formula	space group	method	energy of formation [eV per atom]	measured
tetragonal gold mercury gallium sulfide (AuHg2GaS4)	I-42m	BLYP	-0.36	-
CuAu-ordered CuInS2	P-4m2	DFT (PBEsol)	-0.52	CuInS2 (I-42d): formation enthalpy = -222 kJ/mol (give or take 0.034, from 902 to 1,110 K, by Knudsen-cell mass spectrometry)
Sr2CuGa3	P-6m2	DFT (PBEsol)	-0.38	-
MgPb5	P-62m	SevenNet-0 (machine-learned potential)	0.00	-